Computed values

At the HSE06 hybrid DFT level, rhombohedral Co4 Ga3 Ge1 (R3, #146) shows a calculated band gap of 0.00 eV.
According to DFT (PBEsol), monoclinic Co7 Ti3 (C2/m, #12) has a mean distance from the Co site to its 12 nearest neighbours of 2.513 Å.
At the MACE-MPA-0 (machine-learned potential) level, hexagonal Nb1 Rh6 V1 (P-6m2, #187) shows an elastic constant C44 of 80.24 GPa, a Poisson's ratio (Hill average) of 0.313, a longitudinal speed of sound in a polycrystal of 6.033 km/s, a transverse speed of sound in a polycrystal of 3.148 km/s and an elastic Debye temperature of 431.2 K.
According to DFT-LDA, tetragonal Cd1 O4 Sn3 (I4mm, #107) has a hole mass (harmonic mean over directions) of 0.618 m_e.
According to HSE06 hybrid DFT, orthorhombic Mg2 O4 Ti1 (Imma, #74) (at 4 GPa) has a longest distance from Mg to its first shell of neighbours of 2.114 Å and a change in volume of -2.455 %.
At the DFT (PBEsol) level, tetragonal Ca1 Rh2 Sn7 (I4/mmm, #139) (remark: without LO-TO splitting) shows a highest zone-center phonon of 189 cm⁻¹.
At the DFT (PBEsol) level, CrMoCN (P3m1) (+1% biaxial strain in the (0001) plane) shows a density of states within about 0.2 eV of the Fermi level of 0.499 states/eV per atom, a mean Fermi velocity of 4.063 10⁵ m/s, an energy relative to the unstrained cell of 3.917 meV/atom and a mean in-plane stress, positive in tension of 7.042 GPa.
At the LAK level, cubic Cu1 Hf1 In1 Pd1 (F-43m, #216) shows a formation energy of -0.39 eV per atom.
At the HISS level, LaY2O4 (Cmcm) shows a volume of 14.6 Å³ per atom.
According to PET-OMat-S (machine-learned potential), ScCu2GeP (I4mm) has a bulk modulus of 109 GPa.
When unstrained Br3 Rb1 V1 (P63/mmc) is measured, the ordered moment is 1.53 μB (for V, neutron diffraction). According to DFT-LDA, hexagonal Br3 Rb1 V1 (P63/mmc, #194) (-1.5% uniaxial deformation along [1-100]) has a largest spin moment on one atom of 3.104 μB.
At the r2SCAN+rVV10 level, tetragonal Ag1 In2 P1 Se2 (I-4m2, #119) (remark: doubtful: the gap is so narrow that the bands may be inverted) shows a hole mass (harmonic mean over directions) of 0.125 m_e.
According to r2SCAN meta-GGA, rhombohedral As4 Ga7 Sb3 (R3, #146) has a transverse speed of sound in a polycrystal of 2.756 km/s and an elastic Debye temperature of 310.0 K.
According to DFT-LDA, VS2 (R-3m) (remark: not the ground state; doubtful) has a calculated band gap of 0.00 eV.
According to r2SCAN meta-GGA, Sc4In3N7 (I4/mmm) (I4/mmm order with 38% unlike pairs) has an energy relative to the I4mm order of -2.613 meV/atom.
At the PET-OMat-S (machine-learned potential) level, cubic Fe1 Mn1 (Pm-3m, #221) shows an energy relative to the CuPt type structure of 40.49 meV/atom.
At the r2SCAN meta-GGA level, monoclinic B3 V2 Zr2 (C2/m, #12) shows a shortest distance from V to its first shell of neighbours of 2.098 Å and a longest distance from V to its first shell of neighbours of 2.113 Å.
At the GFN1-xTB (tight binding) level, monoclinic Pt2 S8 Sn1 Ti1 (C2/m, #12) (+1.6% uniaxial deformation along [001]) shows a volume of 19.2 Å³ per atom.
According to LAK, Ta3Ti5 (R32) (on the lattice of Ta3W5) has a density of states within about 0.2 eV of the Fermi level of 1.314 states/eV per atom.
According to SevenNet-0 (machine-learned potential), tetragonal Hf1 Mn2 Nb1 (P4/mmm, #123) has a lowest optical phonon at the zone centre (negative if imaginary) of 89.02 cm⁻¹.
At the r2SCAN+rVV10 level, HfSnMnN (Cmcm) shows a volume of 17.4 Å³ per atom.
In experiments on C18H10F3NO6S4 (P-1) at ambient pressure, the volume is 11.74 Å³/atom (300 K, diffraction). At the PET-OMat-S+D3(BJ) (machine-learned potential) level, triclinic C18H10F3NO6S4 (P-1, #2) (at 1 GPa) shows a volume of 10.9 Å³ per atom.
At the vdW-DF-cx level, BaYCu2Ga2 (P-3m1) shows a volume of 22.2 Å³ per atom.
According to HSE06 hybrid DFT, tetragonal Bi1 P1 S1 Sr4 (I4mm, #107) has a calculated smallest direct gap of 1.052 eV and a hole mass (harmonic mean over directions) of 0.469 m_e.